DFT results

calcium metaniobate (CaNb2O6) (Pbcn)
functional: HSE06
calculated smallest direct gap: 5.42 eV
calculated SOC-corrected band gap: 5.33 eV

NaLaRuH6 (F-43m)
functional: HSE06
calculated smallest direct gap: 3.85 eV
calculated SOC-corrected band gap: 3.60 eV

Zn19S18 (P3m1)
functional: HSE06
calculated smallest direct gap: 2.17 eV

Ge8AsTe (Cmc2_1)
functional: HSE06
calculated smallest direct gap: 0.87 eV

CuInSiS4 (I-4)
functional: HSE06
calculated smallest direct gap: 2.85 eV
calculated SOC-corrected band gap: 2.82 eV

hexagonal strontium nickelate (P6_3/mmc)
functional: r²SCAN+U
calculated smallest direct gap: 1.96 eV

promethium(III) iodide (PmI3) (P6_3/mmc)
functional: HSE06
remark: 4f levels left out
calculated smallest direct gap: 2.68 eV
calculated SOC-corrected band gap: 2.61 eV

SrMgB2O5 (P21/c)
functional: HSE06
calculated smallest direct gap: 7.22 eV

La2AlP3 (Pnma)
functional: HSE06
calculated smallest direct gap: 0.21 eV

AgScS2 (Pnma)
functional: HSE06
calculated smallest direct gap: 2.58 eV

MnF2 (Fm-3m)
functional: r²SCAN+U
calculated smallest direct gap: 4.11 eV
observed: MnF2 (rutile, P42/mnm): band gap 9.0 eV

Bi3Al5O12 (Ia-3d)
functional: HSE06
calculated smallest direct gap: 4.59 eV

Mg4PoSe3 (Pmn21)
functional: HSE06
calculated smallest direct gap: 2.96 eV

Sc2Hf3Ir3Cu2Sn2Sb3 (R3m)
functional: HSE06
calculated smallest direct gap: 1.29 eV

Al2Si4O10(O2) (P-1)
functional: HSE06
calculated smallest direct gap: 5.73 eV

AuAlS2 (Pna2_1)
functional: HSE06
calculated smallest direct gap: 3.74 eV
theoretical density: 5.23 g cm⁻³
ΔE vs. competing phases: 98 meV atom⁻¹

NiPtP4 (P2_1/c)
functional: HSE06
calculated smallest direct gap: 0.89 eV
calculated SOC-corrected band gap: 0.29 eV

Sr2RuH6 (Fm-3m)
functional: HSE06
calculated smallest direct gap: 3.69 eV
calculated SOC-corrected band gap: 3.55 eV

double perovskite Ba2CdTeO6
functional: HSE06
calculated smallest direct gap: 2.87 eV
calculated SOC-corrected band gap: 2.87 eV
observed: Ba2CdTeO6 (I4/m): band gap 3.3 eV (powder, diffuse reflectance)

Li2Ba6NF11 (P-3m1)
functional: HSE06
calculated smallest direct gap: 2.80 eV
calculated SOC-corrected band gap: 2.74 eV

Cs11KMg2Ge16 (P2_1)
functional: HSE06
calculated smallest direct gap: 2.14 eV
calculated SOC-corrected band gap: 2.05 eV

Sr3SnO (R-3m)
functional: HSE06
calculated smallest direct gap: 0.97 eV
calculated SOC-corrected band gap: 0.86 eV

zirconium molybdate (ZrMo2O8) (C2/c)
functional: HSE06
calculated smallest direct gap: 4.45 eV
calculated SOC-corrected band gap: 4.35 eV

YCu3Ga2Rh2O12 (Pn-3)
functional: HSE06
calculated smallest direct gap: 1.23 eV
calculated SOC-corrected band gap: 1.12 eV

CaTbAlTe4 (Pnma)
functional: HSE06
remark: 4f levels left out
calculated smallest direct gap: 2.16 eV
calculated SOC-corrected band gap: 1.82 eV

B3AsO6 (P213)
functional: HSE06
calculated smallest direct gap: 6.89 eV

MgRu3Si4 (P-1)
functional: HSE06
calculated smallest direct gap: 0.51 eV
calculated SOC-corrected band gap: 0.51 eV

Li2PbO2 (I4/mmm)
functional: HSE06
calculated smallest direct gap: 2.74 eV
calculated SOC-corrected band gap: 2.52 eV

Tl3ScIn2Se6 (C2/m)
functional: r²SCAN+rVV10
calculated smallest direct gap: 0.59 eV

Ac2MgO4 (I4/mmm)
functional: HSE06
calculated smallest direct gap: 3.87 eV
theoretical density: 8.06 g cm⁻³
ΔE vs. competing phases: 148 meV atom⁻¹

RbTaTeO6 (Imma)
functional: HSE06
calculated smallest direct gap: 4.56 eV

FePtP6 (Pn-3)
functional: HSE06
calculated smallest direct gap: 0.50 eV